Calculations on InZrSbO$_{6}$ (P-31c, no. 163) with r2SCAN+rVV10 yield a volume of 12 Å³ per atom.
With r2SCAN+U, we obtain for Cu$_{3}$Fe$_{8}$AlO$_{16}$ (P-4m2, no. 115) a volume of 11 Å³ per atom.
Calculations on Ga$_{5}$Ge$_{3}$ (P6/mmm, no. 191) with r2SCAN meta-GGA yield a volume of 18 Å³ per atom.
Calculations on SrCoO2F (P21/m) with r2SCAN+U yield a volume of 13 Å³ per atom.
With r2SCAN+rVV10, we obtain for MgZrN2 (R-3m) a volume of 11 Å³ per atom.
With r2SCAN+rVV10, we obtain for Bi2Te3-type In$_{2}$Te$_{3}$ (R-3m, no. 166) a volume of 31 Å³ per atom. Experiment gives In2Te3 (F-43m) a volume of 35.18 Å³/atom (diffraction).
With r2SCAN meta-GGA, we obtain for Ba$_{6}$Y$_{2}$Al$_{4}$O$_{15}$ (C2, no. 5) a volume of 16 Å³ per atom.
Calculations on Mg$_{5}$I$_{2}$O$_{12}$ (R-3, no. 148) with r2SCAN meta-GGA yield a volume of 11 Å³ per atom.
Calculations on Zn$_{2}$SnSiN$_{4}$ (Pna2$_{1}$, no. 33) with r2SCAN+rVV10 yield a volume of 12 Å³ per atom.
With HSEsol, we obtain for Cs2Au2HgBi2 (C2/m) a volume of 46 Å³ per atom.
Calculations on CuAuO(SeO$_{3}$) (P-1, no. 2) with r2SCAN+rVV10 yield a volume of 13 Å³ per atom.
Calculations on PNO5 (P21) with r2SCAN+rVV10 yield a volume of 12 Å³ per atom.
With r2SCAN meta-GGA, we obtain for BaSrHfTiO$_{6}$ (F-43m, no. 216) a volume of 13 Å³ per atom.
With r2SCAN meta-GGA, we obtain for WMo$_{2}$N$_{6}$ (Cmcm, no. 63) a volume of 9 Å³ per atom.
With r2SCAN+U, we obtain for NiInO3 (Cc) a volume of 11 Å³ per atom.
Calculations on Sc$_{2}$TiN$_{3}$ (I4/mmm, no. 139) with r2SCAN meta-GGA yield a volume of 11 Å³ per atom.